Calculated properties

* MnTiF6 (R-3): DFT-PBEsol volume 14.5 Å³/atom
* In<sub>3</sub>Au<sub>3</sub>Ni<sub>3</sub>Pd (P3m1): vdW-DF-C09 calculated band gap 0.00 eV
* ordered Rb<sub>0.5</sub>Na<sub>0.5</sub>PbSb<sub>0.25</sub>As<sub>0.75</sub> (Cm), +2% biaxial strain in the (001) plane: DFT-r2SCAN volume 34.1 Å³/atom
* monoclinic AgCNS, -0.5% biaxial strain in the (100) plane: LC-ωPBE calculated band gap 8.50 eV [measured: AgCNS (C2/c): band gap = 3.4 eV (powder, nanostructure, diffuse reflectance)]
* CrO (P42/mmc), -0.8% biaxial strain in the (001) plane: DFT-PBEsol (remark: doubtful) hole mass (harmonic mean over directions) 6.290 m_e
* WNbV<sub>10</sub> (C2/m), Immm order: DFT-PBEsol density of states within about 0.4 eV of the Fermi level 1.480 states/eV per atom, energy relative to the C2/m order -0.964 meV/atom
* Mg<sub>2</sub>Sb<sub>2</sub>O<sub>7</sub> (P-1): DFT-PBEsol formation energy -1.98 eV/atom
* Ag2CoAl3 (P3m1): WC (remark: doubtful) density of states within about 0.2 eV of the Fermi level 0.545 states/eV per atom
* pyrochlore bismuth stannate (Fd-3m), +1% biaxial strain in the (110) plane: HLE16 (remark: doubtful) hole mass (harmonic mean over directions) 4.549 m_e
* Cs2KYBr6 (Fm-3m), +3.6% biaxial strain in the (001) plane, other dimensions held: evGW0@PBEsol calculated smallest direct gap 6.710 eV
* Bi<sub>2</sub>Au<sub>2</sub>O<sub>2</sub>SSe (P4mm): rev-vdW-DF2 (remark: without LO-TO splitting) highest zone-center phonon 405 cm-1
* SrNaSb (P6<sub>3</sub>/mmc): DFT-PBEsol formation energy -0.78 eV/atom
* CO<sub>2</sub> (carbon dioxide) (I-42d): DFT-HSE06 density 3.228 g/cm³, mean distance to the nearest neighbour 1.383 Å, lattice constant a 3.909 Å, lattice constant c 5.927 Å, mean distance from the C site to its 4 nearest neighbours 1.383 Å [measured: CO2 (dry ice, Pa-3): density = 1560 kg/m³]
* Nb<sub>2</sub>ZrSi<sub>2</sub>C<sub>5</sub> (P3m1), P3m1 order with 30% unlike pairs: PET-OMat-S (machine-learned potential) shear modulus (Hill average) 50.69 GPa, Young's modulus (Hill average) 138.4 GPa, elastic constant C11 274.8 GPa, elastic constant C12 104.9 GPa, elastic constant C13 116.7 GPa, elastic constant C33 322.0 GPa
* Hf2Ni4ZnGa (P-3m1), -0.8% uniaxial strain along [1-100]: DFT-r2SCAN volume 14.0 Å³/atom
* In<sub>2</sub>CoSc<sub>3</sub> (P4/mmm), at 5 GPa: PBEsol+SOC density of states within about 0.2 eV of the Fermi level 0.581 states/eV per atom, largest orbital moment on one atom, in size 0.026 μB
* Sn<sub>2</sub>Rh<sub>3</sub>Ba (P6/mmm): MS0 calculated band gap 0.00 eV
* ScIn2BN4 (R3m): mTASK electron effective mass 0.14 m_e
* Mo<sub>3</sub>Hf<sub>2</sub> (R-3m): DFT-HSE06 density of states within about 0.2 eV of the Fermi level 0.722 states/eV per atom
* 2H-NbS2 (P63/mmc): N12 density of states within about 0.2 eV of the Fermi level 0.925 states/eV per atom
* ordered Sc<sub>2</sub>S<sub>0.5</sub>Se<sub>2.5</sub> (C2/m), +0.8% uniaxial strain along [100]: PET-OMAD-S (machine-learned potential) energy relative to the unstrained cell 0.445 meV/atom, uniaxial stress, positive in tension 0.779 GPa
* MnMoWV (P4/nmm): RPA@r2SCAN energy relative to the F-43m order -12.92 meV/atom
* AuMo<sub>2</sub> (I4/mmm), at 20 GPa: DFT-r2SCAN volume 15.0 Å³/atom
* Ga<sub>3</sub>In<sub>2</sub>NSb<sub>4</sub> (R3m): SOGGA density of states within about 0.2 eV of the Fermi level 0.224 states/eV per atom
* Sc<sub>2</sub>CoO (R-3m): SOGGA calculated band gap 0.00 eV
* Sn<sub>2</sub>NbS<sub>5</sub>Se (P3m1), -1.5% uniaxial strain along [11-20]: r2SCAN+rVV10 mean transverse strain 0.381 %
* Ga4Al2N3AsP2 (R3), +1.6% biaxial strain in the (0001) plane: MACE-MPA-0 (machine-learned potential) volume 16.1 Å³/atom
* Al<sub>3</sub>Te<sub>2</sub>Se<sub>2</sub> (C2/m): DFT-PBEsol density of states within about 0.2 eV of the Fermi level 0.218 states/eV per atom
* In<sub>3</sub>AlScYTe<sub>6</sub> (P1): PET-OMat-S (machine-learned potential) volume 32.4 Å³/atom
* Y2ScCu9 (R-3m): SevenNet-0 (machine-learned potential) (remark: without LO-TO splitting) highest zone-center phonon 270 cm-1
* HfV2WO10 (P4), at 2.5 GPa: DFT-HSE06 onset of strong absorption (10 per μm) 4.556 eV, reflectance at 589 nm 14.27 %, refractive index at 589 nm 2.214, extinction coefficient at 589 nm 0.000, refractive index at 193 nm 1.983, extinction coefficient at 193 nm 1.351
* Sn<sub>3</sub>NbS<sub>2</sub>Se<sub>6</sub> (P3m1): r2SCAN+rVV10 lattice constant a 3.716 Å, lattice constant c 24.63 Å, density 5.564 g/cm³, mean distance to the nearest neighbour 2.642 Å